Sc8Ti9InB36 (R-3m, No. 166) | r2SCAN meta-GGA | volume 9.3 Å³/atom
BiCdS2Cl (Pnma, No. 62) | r²SCAN+rVV10 | volume 23.6 Å³/atom [experiment: volume = 23.76 Å³/atom (293 K, diffraction)]
KGe3Te4 (Cmmm, No. 65) | r²SCAN+rVV10 | volume 28.5 Å³/atom
Ti2Pt3 (Cmcm, No. 63) | r2SCAN meta-GGA | volume 15.6 Å³/atom